Task: estimate the PBEsol result for CoPd in Pm-3m.
Answer: density 10.63 g cm⁻³, average nearest-neighbor distance ⟨dNN⟩ 2.560 Å, length of lattice vector a 2.956 Å and minimum pair distance r_min around Pd sites 2.560 Å

Q: What does PBEsol give for PtSnO2 in R-3m?
A: The electronic DOS in a window of about ±0.2 eV centered on the Fermi energy is 0.397 states/eV per atom, the mean carrier speed at the Fermi energy is 4.844 10⁵ m/s, the direction-averaged Drude plasma frequency is 4.490 eV, the ωp (basal plane) is 5.195 eV, the c-axis Drude plasma frequency is 2.549 eV and the bulk resistivity × MFP, directional mean is 13.94 10⁻¹⁶ Ω m².

Task: estimate the PBEsol result for an isolated sheet of C (+1.5% uniaxial strain in its plane, at right angles to a shortest lattice vector) (remark: doubtful).
Answer: work function Φ 4.37 eV

Task: estimate the PBE+rVV10L result for tetragonal Li3PO4 in I4/mmm, tetragonal.
Answer: harmonic average of the effective mass of holes over crystal directions 1.436 m_0

Task: estimate the PET-OMAD-S (machine-learned potential) result for tetragonal Na2PtH4 in I4/mmm, tetragonal (+1.5% biaxial strain in the (100) plane).
Answer: strain energy per atom 0.950 meV/atom and average in-plane stress (tensile positive) 0.759 GPa

Q: What does PBE give for MgZn3O4 in P-43m (-1.5% uniaxial strain along [001])?
A: The density is 4.800 g cm⁻³, the average nearest-neighbor distance ⟨dNN⟩ is 1.990 Å, the d_min(Zn–first shell) is 2.005 Å, the d_max from Zn to its first coordination shell is 2.005 Å and the ⟨ε⊥⟩ is 0.635 %.

Q: What does PBE give for tetragonal AgReO4 in I41/a, tetragonal (remark: doubtful)?
A: The harmonic average of the effective mass of holes over crystal directions is 3.424 m_0.

Task: estimate the SevenNet-0 (machine-learned potential) result for IrNiGeSi in P4mm.
Answer: volume 13.8 Å³/atom

Q: What does PET-OMat-S (machine-learned potential) give for orthorhombic ZrCoH2 in Cmmm, orthorhombic?
A: The lowest zone-centre optic mode frequency (negative when imaginary) is -469.9 1/cm.

Q: What does PET-OMAD-S (machine-learned potential) give for tetragonal In3PSb2 in I4/mmm, tetragonal (-0.8% uniaxial strain along [001])?
A: The strain energy per atom is 0.463 meV/atom and the stress along the uniaxial loading direction (positive for tension) is -0.772 GPa.

Task: estimate the PBEsol result for tetragonal SnS2 in P42/mnm, tetragonal.
Answer: length of lattice vector a 6.071 Å, c-axis lattice parameter 3.785 Å, density 4.352 g cm⁻³ and average nearest-neighbor distance ⟨dNN⟩ 2.517 Å
As measured, SnS2 (P-3m1) has a density of 4.5 g/cm³ (288 to 298 K).

Q: What does MACE-MPA-0 (machine-learned potential) give for monoclinic ZrSiO4 in C2, monoclinic?
A: The volume is 23.7 Å³/atom.
When ZrSiO4 (I41/amd) is measured, the volume is 10.88 Å³/atom (diffraction).

Task: estimate the LDA result for tetragonal MnCoAs in P4/nmm, tetragonal.
Answer: heat of formation -0.22 eV atom⁻¹

Task: estimate the PBEsol result for rhombohedral KLiBi2O6 in R32, rhombohedral (remark: doubtful: the gap is so narrow that the bands may be inverted).
Answer: harmonic average of the effective mass of holes over crystal directions 2.907 m_0

Q: What does HSEsol give for tetragonal SbFeO3 in P4mm, tetragonal?
A: The calculated band gap is 2.64 eV.

Q: What does r2SCAN give for ZrAs2 in Pnma (+2.25% shear strain between [100] and [010])?
A: The electronic DOS in a window of about ±0.4 eV centered on the Fermi energy is 0.163 states/eV per atom, the strain energy per atom is 3.211 meV/atom and the shear stress is 2.354 GPa.